Calculated properties

YTaCu2Si4 [P4mm] was studied in rSCAN, where its D(E) averaged from about 0.2 eV below to about 0.2 eV above E_F equals 0.271 states/eV per atom. Within MACE-MPA-0 (machine-learned potential), SrAl₂HfO₆ [P4/mmm, no. 123] is found to have a bulk modulus B_0 of 184 GPa. Within r2SCAN, KSrVO₃ [Cmce, no. 64] is found to have a net magnetic moment μ of 0.00 μB/atom. LiZnMnF₆ [P321, no. 150] was studied in PBE+U, where its volume equals 11.6 Å³ per atom. CoPtSi4 [R-3m] (on the lattice of CoNiSi4) was studied in SCAN, where its D(E) averaged from about 0.4 eV below to about 0.4 eV above E_F equals 0.168 states/eV per atom. BaCaF₂Cl₂ [P4mm, no. 99] was studied in LDA, where its bulk modulus B_0 equals 63 GPa. Mo3FeN4 [P2/m] (+1.5% uniaxial strain along [010]) was studied in MACE-MPA-0 (machine-learned potential), where its strain energy E_s equals 2.735 meV/atom and its uniaxial stress (tension positive) equals 5.952 GPa. Within WC, cubic perovskite SrNbO₃ [Pm3̄m, no. 221] (+0.5% (001) biaxial strain) is found to have a D(E) averaged from about 0.2 eV below to about 0.2 eV above E_F of 0.239 states/eV per atom, a strain energy E_s of 0.780 meV/atom and a direction-averaged in-plane stress σ_ip (positive for tension) of 1.886 GPa. Measurements on CuCrS2 (R3m) find a band gap of 0.83 eV (nanostructure, UV-vis-NIR absorption). CuCrS2 [R-3m] was studied in PBEsol, where its calculated bandgap equals 0.63 eV. pyrite-type PtBi₂ [Pa3̄, no. 205] was studied in PBEsol, where its ΔH_f equals -0.24 eV atom⁻¹. When unstrained Hf6CoBi2 (P-62m) is measured, a = 7.778, c = 3.626 Å (polycrystal, powder XRD). Hf₆CoBi₂ [P6̄2m, no. 189] (+3% (0001) biaxial strain) was studied in PBE, where its a-axis length equals 8.100 Å, its unit cell dimension c equals 3.515 Å, its density ρ equals 12.87 g/cm3, its avg. NN distance r_NN equals 2.855 Å, its distance from hafnium to the closest atom in its first coordination shell equals 2.588 Å and its (0001) out-of-plane strain equals -3.170 %. Within PBEsol, Ba₂LaPO₆ [Fm3̄m, no. 225] is found to have a calculated bandgap of 4.13 eV. HfWO₅ [Pmn2₁, no. 31] (-2.4% [100] uniaxial strain) was studied in PBE, where its calculated bandgap equals 1.02 eV. Within PBEsol, Co₂InAs [P2₁, no. 4] (cell parameters taken from Co₂InSb) (remark: doubtful: the average over energy may be far from the value at the Fermi level itself, and can even change the other way) is found to have a D(E) averaged from about 0.2 eV below to about 0.2 eV above E_F of 0.623 states/eV per atom. Within PBEsol, a sheet of BSb is found to have an avg. NN distance r_NN of 2.137 Å, a thickness between the outermost atoms of 0.000 Å, an a-axis length of 3.702 Å and a Sb-site bond length averaged over the 3 nearest neighbours of 2.137 Å. Within r2SCAN, Ti₆NbN₇ [R3̄m, no. 166] is found to have a volume of 9.7 Å³ per atom. ZrCd₂ [I4/mmm, no. 139] was studied in LDA, where its calculated bandgap equals 0.00 eV. Within PBEsol, 2H-SiGe (+2.4% strain along the [112̄0] axis, no transverse cell relaxation) is found to have a lowest ω_opt(Γ) (< 0 if imaginary) of 63.06 cm^-1. Within r2SCAN, LaScGa2O6 [I-42m] is found to have a CBM effective mass of 1.54 mₑ. In the lab, unstrained MgAl2O4 (Fd-3m) shows a volume of 9.45 Å³/atom (diffraction). Within PBE, MgAl₂O₄ [R3m, no. 160] (-1% (0001) biaxial strain) is found to have a volume of 9.5 Å³ per atom. Measurements on SnS1.25Se0.75 (alloy, P-3m1) find an optical gap of 1.71 eV (300 K, piezoreflectance). Sn₄S₅Se₃ [P3m1, no. 156] was studied in HSE06, where its calculated E_g (direct) equals 1.653 eV. Within PBE, orthorhombic NiGe [Pnma] (-2.4% biaxial strain in the (100) plane) is found to have a D(E) averaged from about 0.2 eV below to about 0.2 eV above E_F of 0.293 states/eV per atom. Within LDA, RuNiAl2 [P4/mmm] (+3.6% uniaxial strain along [001], other dimensions held) is found to have an avg. NN distance r_NN of 2.541 Å, a distance from nickel to the closest atom in its first coordination shell of 2.538 Å and a maximum distance from Ni to its first-shell neighbors of 2.948 Å. Within BLYP, BaCaTi₂O₆ [P4/mmm, no. 123] (cell parameters taken from BaCaZr₂O₆) is found to have a calculated E_g (direct) of 1.581 eV. MnS₂ [Pnnm, no. 58] (+0.75% [100] uniaxial strain) was studied in SevenNet-l3i5 (machine-learned potential), where its strain energy E_s equals 0.362 meV/atom and its uniaxial stress (tension positive) equals 1.112 GPa. GaAlAsSb [P3m1] (at 1 GPa) was studied in PBEsol, where its a-axis length equals 4.136 Å, its unit cell dimension c equals 6.826 Å, its density ρ equals 4.817 g/cm3, its avg. NN distance r_NN equals 2.496 Å, its distance from arsenic to the closest atom in its first coordination shell equals 2.453 Å and its maximum distance from As to its first-shell neighbors equals 2.498 Å. MgGe₂ZnO₄ [P3m1, no. 156] was studied in SevenNet-0 (machine-learned potential) (remark: without LO-TO splitting), where its highest Γ-point phonon frequency equals 566 cm^-1. NiW₃ [Fm3̄m, no. 225] was studied in PBEsol, where its density ρ equals 17.41 g/cm3, its avg. NN distance r_NN equals 2.664 Å, its a-axis length equals 6.151 Å and its Ni-site bond length averaged over the 8 nearest neighbours equals 2.664 Å. Nb₂CN [Pmmm, no. 47] (+2.25% [010] uniaxial strain) was studied in MACE-MPA-0 (machine-learned potential), where its volume equals 11.3 Å³ per atom. Within HSE06@PBE, BaZnSe₂ [P3m1, no. 156] (at a pressure of 1.5 GPa) is found to have a calculated E_g (direct) of 1.867 eV. GaAlBN3 [P3m1] (at 6 GPa) was studied in LAK, where its CBM effective mass equals 0.42 mₑ. Nb6AlSiC4 [P-6m2] was studied in revPBE, where its volume equals 13.4 Å³ per atom.